When BIn4P5 (space group Cm) is calculated with PET-OMAD-S (machine-learned potential), the heat of formation is -0.09 eV/atom.
We ran MACE-MPA-0 (machine-learned potential) on Al2Y (space group Fd-3m) and found that its heat of formation is -0.53 eV/atom. Experiment gives Al2Y (Fd-3m) a formation enthalpy of -151 kJ/mol (298 K).
When Nb2ReTi (space group P2/m) is calculated with r2SCAN (remark: doubtful: it includes the strain energy of another functional's geometry), the heat of formation is -0.18 eV/atom.
We ran PBEsol on ordered Sc0.5In0.5N (space group I41/amd) and found that its heat of formation is -0.93 eV/atom.
When Ag3AlO3 (space group R32) is calculated with SevenNet-0 (machine-learned potential), the heat of formation is -0.81 eV/atom.
When Fe2PdRu (space group P4/mmm) is calculated with PBEsol (remark: doubtful), the heat of formation is 0.16 eV/atom.
We ran r2SCAN on HfO6Sr2Ti (space group Amm2) and found that its heat of formation is -3.52 eV/atom.
We ran PET-OMat-S (machine-learned potential) on Cd4KP3 (space group R-3m) and found that its heat of formation is -0.20 eV/atom.
We ran r2SCAN+rVV10 on ordered InSe0.5S0.5 (space group R3m) (remark: doubtful: it includes the strain energy of another functional's geometry) and found that its heat of formation is -0.69 eV/atom.
When omega-B2W is calculated with PBEsol, the heat of formation is -0.38 eV/atom.
We ran optB88-vdW on CuNi3Al4 (space group P4/mmm) and found that its heat of formation is -0.55 eV/atom.
We ran r2SCAN on C3Nb2Ta (space group P2/m) and found that its heat of formation is -0.71 eV/atom.
We ran SevenNet-0 (machine-learned potential) on AuBi3 (space group Pm-3m) and found that its heat of formation is 0.15 eV/atom.
We ran PBE on Co7Fe (space group P4/mmm) and found that its heat of formation is 0.02 eV/atom.
When EuNaInHg (space group P4/nmm) is calculated with r2SCAN, the heat of formation is -0.41 eV/atom.
When HfZrSnO6 (space group P3m1) is calculated with r2SCAN+rVV10 (remark: doubtful: it includes the strain energy of another functional's geometry), the heat of formation is -3.16 eV/atom.
We ran PBEsol on PbFCl-type BaFI and found that its heat of formation is -3.01 eV/atom.
When NiZn3 (space group Pm-3m) is calculated with PET-OMat-S (machine-learned potential), the heat of formation is -0.16 eV/atom.
When ordered Mg0.5Zn0.5S (space group P4/mmm) is calculated with r2SCAN, the heat of formation is -1.17 eV/atom.
When GaGe2S5Sb (space group P3m1) is calculated with PET-OMat-S (machine-learned potential) (remark: doubtful: it includes the strain energy of another functional's geometry), the heat of formation is -0.28 eV/atom.
We ran PBE+D3(BJ) on CaHg2SnO5 (space group P3m1) and found that its heat of formation is -1.08 eV/atom.
When Ga2NP (space group P3m1) is calculated with PET-OMAD-S (machine-learned potential), the heat of formation is -0.26 eV/atom.
When MoPtS4 (space group P-6m2) is calculated with PBE+D3(BJ), the heat of formation is -0.39 eV/atom.
When AgAs2CuLi4 (space group R3m) is calculated with PET-MAD-S 1.6 (machine-learned potential), the heat of formation is -0.52 eV/atom.
We ran SevenNet-l3i5 (machine-learned potential) on AgNb (space group Pmma) and found that its heat of formation is 0.30 eV/atom.
We ran SevenNet-0 (machine-learned potential) on AsBiGe2Te5 (space group P3m1) (remark: doubtful: it includes the strain energy of another functional's geometry) and found that its heat of formation is -0.13 eV/atom.
When MoNbO6V (space group Cm) is calculated with PBE, the heat of formation is -2.23 eV/atom.
We ran r2SCAN on CaGa2 (space group R-3m) (remark: doubtful: it includes the strain energy of another functional's geometry) and found that its heat of formation is -0.40 eV/atom. When CaGa2 (P63/mmc) is measured, the formation enthalpy is -116 kJ/mol (give or take 0.05, at 298 K, by liquid-gallium solution calorimetry).
When Al4CoNiPt2 (space group Pm) is calculated with revPBE (remark: doubtful: it includes the strain energy of another functional's geometry), the heat of formation is -0.65 eV/atom.
When GeN2Zn (space group R3m) is calculated with PBE (remark: doubtful: it includes the strain energy of another functional's geometry), the heat of formation is 0.01 eV/atom.
When FeHgNiPb (space group P4mm) is calculated with PET-OMat-S (machine-learned potential), the heat of formation is 0.45 eV/atom.
When Th2Ge (space group I4/mcm) is calculated with optB88-vdW (remark: doubtful: it includes the strain energy of another functional's geometry), the heat of formation is -0.59 eV/atom.